Simulation summary

formula, space group, case, theory, remark, result, observed
alpha-CaF2, -, -, PET-OMAD-S (machine-learned potential), -, volume 13.3 Å³ per atom, volume = 13.59 Å³/atom (diffraction)
Co1 Cu4 Fe1 Ta2, Cmmm, -, DFT-r2SCAN, -, volume 12.6 Å³ per atom, -
As1 Ga1 In1 Sb1, Pmm2, under uniaxial strain of -4.5% in the [100] direction, DFT (LDA), without LO-TO splitting, maximum zone-center phonon frequency (no LO-TO splitting) 248 cm⁻¹, -
rock-salt TaC, -, [001]–[110] shear strain: +0.75%, DFT-HSE06, -, density of states within about 0.2 eV of the Fermi energy 0.257 states/eV per atom; Fermi-surface average of vF 11.66 10⁵ m/s; E(ε) − E(0) 0.397 meV/atom; shear stress 1.577 GPa, -
Al3 As3 In2 P2, R3m, biaxially strained by +0.5% in the (0001) plane, DFT-r2SCAN, -, volume 24.2 Å³ per atom, -
Al1 In1 Zr2, P4/mmm, biaxially strained by -0.5% in the (100) plane, DFT-r2SCAN, -, lowest ω_opt(Γ) (< 0 if imaginary) 103.9 cm⁻¹, -
PtPdSi, F-43m, -, DFT-PBEsol, without LO-TO splitting, maximum zone-center phonon frequency (no LO-TO splitting) 333 cm⁻¹, -
Mo1 N3 Ta2, R32, -, HISS, -, lowest ω_opt(Γ) (< 0 if imaginary) 183.4 cm⁻¹, -
Au5 Rb1, P6/mmm, -, DFT-r2SCAN, -, electron-phonon resistivity at 300 K 15.0 μΩ-cm, -
rock-salt CaTe, Fm-3m, at 1.5 GPa, DFT (LDA), -, direction-averaged optical dielectric constant 6.956; long-wavelength index of refraction (isotropic average) 2.638; signed birefringence (nε − nω) 0.000, -
Al6 Au1 Ca1, P4/mmm, -, DFT-r2SCAN, -, e-ph resistivity at 300 K (I ∥ ab) 9.668 μΩ-cm; c-axis electron-phonon resistivity at 300 K 16.87 μΩ-cm; λep 0.187; electronic mean free path at T = 300 K 24.89 nm, -
KAl2NbO6, C2/m, -, DFT-PBEsol, -, heat of formation -2.63 eV per atom, -
O6 Ru2 Sr1, P-31m, biaxially strained by -3% in the (0001) plane, PBE0, doubtful, theoretical energy gap 0.91 eV, "unstrained O6 Ru2 Sr1 (P-31m): band gap = 0.4 eV (single crystal, 10 K, Ru L3 RIXS)"
cubic antiperovskite Ca3GeO, -, -, DFT (LDA), -, lowest ω_opt(Γ) (< 0 if imaginary) 107.0 cm⁻¹, -
Hg1 Mg3 O4, C2/m, -, DFT-PBEsol, -, hole eff. mass (directional harmonic avg.) 1.207 m₀; Hill-averaged shear modulus GH 59.25 GPa; polycrystalline Young's modulus (Hill) 156.2 GPa; Poisson's ratio (Voigt–Reuss–Hill average) 0.319; polycrystalline longitudinal sound velocity 5.834 km/s, -
Y3ZrO, Pm-3m, -, DFT (LDA), -, volume 20.9 Å³ per atom, -